Benchmark for KSrPS4 (Pnma)

### Band gap
| source | value | notes |
|---|---|---|
| r²SCAN+rVV10 | 2.99 eV | calculated |
| DFT-HSE06 | 3.73 eV | calculated |
| experiment | 3.84 eV | orthorhombic, TlEuPS4 type, powder, 300 K, UV-vis diffuse reflectance |
| experiment | 3.92 eV | orthorhombic, TlEuPS4 type, powder, 300 K, UV-vis diffuse reflectance |

### Volume
| source | value | notes |
|---|---|---|
| r²SCAN+rVV10 | 25.82 Å³/atom | calculated |
| experiment | 26.11 Å³/atom | 220 K, diffraction |